DFT results

At the GGA-PBE level, Tl2PtF6 (space group P-3m1) shows a magnetic moment of 0.0 μ_B/atom.
At the r²SCAN level, NbCoB2 (space group Pnma) shows a modulus of rigidity of 185 GPa and an elastic modulus of 459 GPa.
At the r2SCAN+U level, RbFeSi2O6 (space group P1) shows a V/N of 16 Å³ per atom.
At the HSEsol level, Rb2AgAs7 (space group R3) shows an E_form of -0.2 eV per atom.
At the r2SCAN+U+rVV10 level, K3Fe4Cl12 (space group P1) shows a largest site-resolved magnetic moment of 3.91 μ_B, a μ_0M_s of 0.00 T and a lowest energy among non-FM spin configurations, referenced to FM of -2 meV per magnetic atom.
At the r²SCAN level, TlNiCoSe2 (space group I-4m2) shows a magnetic moment of 0.0 μ_B/atom.
At the r²SCAN level, MnGaN2 (space group I-42d) shows a magnetic moment of 0.0 μ_B/atom.
In the lab, RbSb (P212121) shows a formation enthalpy of -100 kJ/mol (298.15 K, National Bureau of Standards selected value). According to r2SCAN+rVV10, RbSb (space group C2/m) has an E_form of -0.5 eV per atom.
At the r2SCAN+U level, KMn2O4 (space group P2_1/m) shows a calculated direct band gap of 1.55 eV.
According to r²SCAN, Cs2CuBeF6 (space group R-3m) (remark: the magnetic order is undecided) has a magnetic moment of 0.0 μ_B/atom.
At the r²SCAN level, CeCoSi (space group Pnma) shows a mass density of 7.47 g/cm3, an energy above the convex hull of competing phases of 32 meV per atom, a cohesive energy of 5.07 eV per atom and a total density of states (TDOS) at EF of 0.61 per eV per atom.
At the r2SCAN+rVV10 level, Ba2Ta4Se5S3 (space group Cm) shows a modulus of rigidity of 38 GPa and an elastic modulus of 98 GPa.
According to PBEsol, quasi-harmonic to first order, MgZn3Te4 (space group P-4m2) has a direction-averaged linear CTE at room temperature from PBEsol of 7.4 ×10⁻⁶ K⁻¹, a PBEsol mean coefficient of linear thermal expansion (CLTE) between 300 and 1000 K of 7.9 ×10⁻⁶ K⁻¹ and a PBEsol Grüneisen parameter γ at room temperature of 0.75.
In the lab, VOCl2 (Immm) shows a density of 2.88 g/cm³ (293 K, pycnometry). According to r²SCAN, VOCl2 (vanadium(IV) oxychloride) (space group Imm2) has a mass density of 2.91 g/cm3, an energy above the convex hull of competing phases of -41 meV per atom and a cohesive energy of 4.46 eV per atom.
According to r²SCAN, NpAs (neptunium arsenide) (space group Fm-3m) has a mass density of 9.90 g/cm3 and a cohesive energy of 5.02 eV per atom.
At the GGA-PBE level, Ca2VBr3Cl3 (space group P2/m) shows a calculated direct band gap of 1.60 eV.
At the r²SCAN level, PdCrO4 (space group Cmcm) shows an E_form of -1.3 eV per atom.
According to r2SCAN+rVV10, Cd2PtS4 (space group Cmmm) has a V/N of 22 Å³ per atom.
At the r²SCAN level, Co2HfGe (space group Fm-3m) shows an E_form of -0.4 eV per atom.
When Sn (grey, Fd-3m) is measured, the formation enthalpy is -2.1 kJ/mol (298 K). At the r²SCAN level, Sn (tin) (space group R-3) shows an E_form of 0.1 eV per atom.
At the r2SCAN+rVV10 level, La12Ni3Zn4 (space group R3) shows a V/N of 28 Å³ per atom.
At the r²SCAN level, RbNaBe2F6 (space group C2/m) shows a V/N of 14 Å³ per atom.
At the HSEsol level, CdZnSiTe4 (space group I-4) shows a calculated direct band gap of 1.97 eV, a mass density of 5.63 g/cm3 and an energy above the convex hull of competing phases of 4 meV per atom.
At the r²SCAN level, K2NbHO3 (space group I4mm) shows a V/N of 15 Å³ per atom.